First-principles data

Crystal & Space group & Method & Remark & Computed energy gap [eV] & experimental value \\
\hline
LiCN & P63mc & r2SCAN & - & 5.39 & - \\
Pb2AlBr7 & P31m & DD-RSH-CAM with spin-orbit coupling & - & 4.35 & - \\
Zr$_2$RuPtSb$_2$ & R3m & HSE06 & - & 1.81 & - \\
Ho2LuAlS6 & R3 & r²SCAN+rVV10 & 4f levels left out & 2.54 & - \\
manganese diantimonide & I4/mcm & PBE & - & 0.00 & - \\
Mg$_2$SnS$_4$ & I$\bar{4}$ & HSE06 & - & 3.20 & Mg2SnS4 (orthorhombic, Pnma): band gap = 2.05 eV (approximate) \\
CaBe$_2$P$_2$ & P$\bar{3}$m1 & PBE & - & 0.74 & - \\
Ba$_2$EuO$_3$ & R$\bar{3}$m & r²SCAN+rVV10 & - & 0.00 & - \\
Rb2Pt3Nb2O12 & C2/m & HSE06 & - & 3.45 & - \\
lanthanum oxide bromide & R$\bar{3}$m & HSE06 & - & 4.87 & LaOBr (P4/nmm): optical gap = 5.35 eV (powder, diffuse reflectance edge) \\
cubic rubidium hexabromostannate(IV) & - & HSE06 & - & 2.23 & - \\
BaFeAlTe$_4$ & Imm2 & HSE06 & - & 0.14 & - \\
HP-bismuth sesquioxide & - & HSE06 & - & 2.58 & Bi2O3 (α): band gap = 2.85 eV (indirect) \\
SrPd & Cmcm & r2SCAN & - & 0.00 & - \\
AgAl$_5$S$_8$ & F$\bar{4}$3m & HSE06 & - & 2.39 & - \\
Rb$_3$AgO & Pm$\bar{3}$m & r2SCAN & - & 0.31 & - \\
Ti$_3$C$_2$O$_2$ & P$\bar{3}$m1 & r²SCAN+rVV10 & - & 0.00 & - \\
HfSnF$_6$ & Fm$\bar{3}$m & r2SCAN & - & 4.93 & - \\
Na$_3$ScTiS$_5$ & Cm & HSE06 & - & 1.52 & - \\
YPtCl$_7$ & R3 & r²SCAN+rVV10 & - & 1.83 & - \\
PIN & R3 & HSE06 & - & 3.89 & - \\
K$_3$Mn$_2$O$_8$ & R$\bar{3}$m & r2SCAN & - & 0.00 & - \\
HoSiS$_3$ & R$\bar{3}$ & r²SCAN+rVV10 & 4f levels left out & 1.70 & - \\
Na3InBr6 & P-31c & HSE06 & - & 4.12 & - \\